Computed values

rhombohedral PtNiTe2 (R3m, no. 160) / PBE+D3(BJ) / cell parameter a 3.881 Å / lattice constant c 18.93 Å / density 10.27 g/cm3 / avg. NN distance rNN 2.539 Å / shortest Pt–neighbor distance in the first coordination shell 2.589 Å / longest center-to-vertex distance in the Pt coordination polyhedron 2.610 Å
hexagonal Ti3Co3GeSi2 (P-6, no. 174), -1.2% uniaxial strain along [1-100] / LDA / cell parameter a 5.912 Å / lattice constant c 3.651 Å / density 6.702 g/cm3 / avg. NN distance rNN 2.365 Å / shortest Si–neighbor distance in the first coordination shell 2.266 Å / longest center-to-vertex distance in the Si coordination polyhedron 2.565 Å
cubic CuRu2P2I2 (F-43m, no. 216), +0.5% uniaxial strain along [111] / PBE / cell parameter a 10.63 Å / density 6.423 g/cm3 / avg. NN distance rNN 2.373 Å / shortest P–neighbor distance in the first coordination shell 2.312 Å / longest center-to-vertex distance in the P coordination polyhedron 2.438 Å
orthorhombic TaNbO5 (Pmm2, no. 25) / PBE / cell parameter a 3.860 Å / b-axis lattice constant 7.455 Å / lattice constant c 6.221 Å / density 6.565 g/cm3 / avg. NN distance rNN 1.940 Å / shortest O–neighbor distance in the first coordination shell 1.907 Å
BeCd4Zn3Te8 (Pm) / LDA / cell parameter a 7.527 Å / b-axis lattice constant 4.319 Å / lattice constant c 14.29 Å / density 5.991 g/cm3 / avg. NN distance rNN 2.598 Å / ∠(a, c) of the conventional cell 90.32 deg
In3Ga2P2As3 (R3m), +1% biaxial strain in the (0001) plane / r2SCAN / cell parameter a 4.175 Å / lattice constant c 50.63 Å / density 5.022 g/cm3 / avg. NN distance rNN 2.504 Å / shortest Ga–neighbor distance in the first coordination shell 2.446 Å / longest center-to-vertex distance in the Ga coordination polyhedron 2.527 Å
natrite (sodium carbonate) / PBE / cell parameter a 8.959 Å / b-axis lattice constant 5.340 Å / lattice constant c 6.144 Å / density 2.450 g/cm3 / avg. NN distance rNN 1.692 Å / ∠(a, c) of the conventional cell 102.2 deg [lab value: a = 8.92, b = 5.245, c = 6.05 Å (single crystal, 295 K, single-crystal X-ray diffraction, on the paper's own axes), density 2.54 g/cm³ (298 K)]
Hf2Si3C5 (P3m1) / PBEsol / cell parameter a 3.257 Å / lattice constant c 13.53 Å / density 6.697 g/cm3 / avg. NN distance rNN 1.952 Å / shortest Si–neighbor distance in the first coordination shell 1.850 Å / longest center-to-vertex distance in the Si coordination polyhedron 1.972 Å
cubic CoPd3Ni2 (Fd-3m, no. 227) / PBE / cell parameter a 10.84 Å
trigonal ScVBr6 (P-31m, no. 162) / rVV10 / cell parameter a 6.526 Å / lattice constant c 6.391 Å / density 4.053 g/cm3 / avg. NN distance rNN 2.586 Å / shortest V–neighbor distance in the first coordination shell 2.574 Å / longest center-to-vertex distance in the V coordination polyhedron 2.574 Å
orthorhombic TlCdVF7 (Cmcm, no. 63) / PBE+U / cell parameter a 6.754 Å / b-axis lattice constant 10.96 Å / lattice constant c 8.401 Å
Li2CuAlAs2 (R3m), at 5 GPa / PBEsol / cell parameter a 4.029 Å / lattice constant c 19.82 Å / density 4.545 g/cm3 / avg. NN distance rNN 2.391 Å / shortest Li–neighbor distance in the first coordination shell 2.309 Å / longest center-to-vertex distance in the Li coordination polyhedron 2.910 Å
tetragonal bismuth oxychloride, at 8 GPa / PBE+D3(BJ) / cell parameter a 3.829 Å / lattice constant c 6.913 Å / density 8.534 g/cm3 / avg. NN distance rNN 2.523 Å / shortest O–neighbor distance in the first coordination shell 2.294 Å / longest center-to-vertex distance in the O coordination polyhedron 2.294 Å [lab value: BiOCl (P4/nmm) at ambient pressure: density 7.72 g/cm³ (288 K); BiOCl (tetragonal, P4/nmm) at ambient pressure: a = 3.883, c = 7.347 Å]
rhombohedral Co5PdO8 (R-3m, no. 166) / PBE+U / cell parameter a 5.936 Å / lattice constant c 14.76 Å
monoclinic In3TeSeS (Cm, no. 8), -1% biaxial strain in the (100) plane / PBE+D3(BJ) / cell parameter a 20.48 Å / b-axis lattice constant 4.039 Å / lattice constant c 9.766 Å / density 5.336 g/cm3 / avg. NN distance rNN 2.642 Å / shortest S–neighbor distance in the first coordination shell 2.542 Å
tetragonal CaMn9Si2 (I4_1/amd, no. 141) / PBE / cell parameter a 9.794 Å / lattice constant c 6.332 Å